How well do first-principles methods describe C6H5NO7PbS (P-1)?

Volume
- calculated, r2SCAN+rVV10: 10.8 Å³/atom
- lab: 11.38 Å³/atom (295 K, diffraction)